Simulation summary

r2SCAN gives ZnSiF6 (space group R-3) (remark: without LO-TO splitting) a highest zone-center phonon frequency of 708 cm-1.
PBEsol predicts that Na3Li3TePo2 (space group Imm2) has a transverse speed of sound in a polycrystal of 1.537 km/s and an elastic Debye temperature of 166.7 K.
r2SCAN gives MgLa2TiO6 (space group C2/m) (+1.2% uniaxial strain along [001]) a lattice constant a of 9.638 Å, a lattice constant b of 5.523 Å, a lattice constant c of 5.660 Å, a density of 6.061 g/cm³, a mean distance to the nearest neighbour of 2.056 Å and a shortest distance from Ti to its first shell of neighbours of 1.960 Å.
PET-OMat-S (machine-learned potential) gives MgPtCu2 (space group P4/mmm) (remark: without LO-TO splitting) a highest zone-center phonon frequency of 300 cm-1.
r2SCAN predicts that ScPt5Si (space group P4/mmm) has a density of states within about 0.2 eV of the Fermi level of 0.318 states/eV per atom.
PBEsol predicts that CaBeF4 (space group I41/a) has a mean electron effective mass of 0.56 m_e.
r2SCAN+D3(BJ) gives Te4As3PSe2 (space group Cm) (remark: doubtful: the cell and its end members may not have kept one structure) an energy of mixing from Te2As2Se and Te2P2Se in the R-3m structure of 3.751 meV/atom.
r2SCAN+D3(BJ) gives ZrSnS2Te2 (space group P3m1) a volume of 27 Å³/atom.
PBEsol predicts that TiV2Mo (space group Fm-3m) has a density of states within about 0.2 eV of the Fermi level of 1.718 states/eV per atom, a mean Fermi velocity of 3.670 10⁵ m/s, a Drude plasma energy (mean over directions) of 7.430 eV and a resistivity times mean free path, ρλ (mean over directions) of 3.859 10⁻¹⁶ Ω m².
PBEsol predicts that SrScTe3 (space group C2/m) has a mean distance from Sr to its 7 nearest neighbours of 3.461 Å.
PBEsol gives GaSc2BP4 (space group Pm) a formation energy of -0.6 eV/atom.
r2SCAN gives Al4PAsSb2 (space group P-4m2) a lattice constant a of 4.151 Å, a lattice constant c of 11.77 Å, a density of 3.745 g/cm³ and a mean distance to the nearest neighbour of 2.507 Å.
PBEsol predicts that HfZr2GeC4 (space group P3m1) has a formation energy of 0.0 eV/atom.
MACE-MPA-0 (machine-learned potential) predicts that BeZnS2 (space group R3m) (+1.6% biaxial strain in the (0001) plane, other dimensions held) has an energy relative to the unstrained cell of 4.952 meV/atom and a mean in-plane stress, positive in tension of 2.779 GPa.
HSE06 predicts that LiHfRhSn (space group F-43m) has a formation energy of -0.9 eV/atom.
rVV10 gives AcHgO6I (space group P312) (+3% biaxial strain in the (10-10) plane) an energy relative to the unstrained cell of 9.066 meV/atom and a mean in-plane stress, positive in tension of 3.033 GPa.
PBEsol gives Nb3W2 (space group R-3m) a lowest optical phonon at the zone centre (negative if imaginary) of 145.1 cm⁻¹.
vdW-DF-cx predicts that AgCu (space group Pm-3m) has a density of states within about 0.2 eV of the Fermi level of 0.304 states/eV per atom.
SevenNet-0 (machine-learned potential) gives Al5P2As3 (space group C2) a formation energy of -0.6 eV/atom.
r2SCAN+rVV10 gives VPb2I6 (space group C2/m) a density of 5.726 g/cm³, a mean distance to the nearest neighbour of 3.030 Å, a lattice constant a of 16.27 Å, a lattice constant b of 4.334 Å, a lattice constant c of 10.38 Å and a β of the conventional cell of 103.5 °.
evGW@r2SCAN predicts that InB2AlN4 (space group I-4) has a calculated smallest direct gap of 4.549 eV.
GFN1-xTB (tight binding) gives ZrSi3C4 (space group Amm2) a calculated smallest direct gap of 1.310 eV.
HSE06 predicts that Ra4TeSeF4 (space group Cmmm) has a calculated band gap of 3.4 eV.
PET-MAD-S 1.6 (machine-learned potential) gives Ga5N3P2 (space group R3m) a formation energy of -0.4 eV/atom.
HSE06 predicts that SrCdZn2Si2 (space group P-3m1) has an elastic constant C33 of 68.46 GPa, an elastic constant C44 of 11.36 GPa, a Poisson's ratio (Hill average) of 0.368, a longitudinal speed of sound in a polycrystal of 3.938 km/s, a transverse speed of sound in a polycrystal of 1.798 km/s and an elastic Debye temperature of 219.2 K.
optPBE-vdW predicts that Ga2Al3N3P2 (space group R3m) has a density of states within about 0.2 eV of the Fermi level of 0.067 states/eV per atom.
HSE06 predicts that Ca2Zr3O8 (space group C2/m) has a bulk modulus of 121 GPa.
PET-MAD-S 1.6 (machine-learned potential) gives AuCuHgSiS4 (space group I-4) a lowest optical phonon at the zone centre (negative if imaginary) of -38.44 cm⁻¹.
MACE-MPA-0 (machine-learned potential) gives La2Co2GeSi (space group P4mm) a formation energy of -0.6 eV/atom.
r2SCAN predicts that stannite Cu2HgSnSe4 (space group I-42m) has a lattice constant a of 5.864 Å, a lattice constant c of 11.48 Å, a density of 6.411 g/cm³ and a mean distance to the nearest neighbour of 2.473 Å. Experiment gives Cu2HgSnSe4 (I-42m) a = 5.829 Å (powder X-ray diffraction) and a density of 6.514 g/cm³ (tetragonal, calculated from lattice parameters, X-ray).
HSE06 gives Y3Zn2Ga (space group P-3m1) a calculated band gap of 0.0 eV.
PBEsol gives Ni5AgSn2 (space group Amm2) an elastic Debye temperature of 339.2 K.